1. GeC (space group R-3m, no. 166), -1.2% biaxial strain in the (0001) plane: GFN1-xTB (tight binding) cell volume per atom 13 Å³/atom
2. fcc Ca, -1% biaxial strain in the (111) plane: PET-OMat-S (machine-learned potential) cell volume per atom 41 Å³/atom [experimental value: unstrained Ca (Fm-3m): volume = 43.63 Å³/atom (299 K, diffraction)]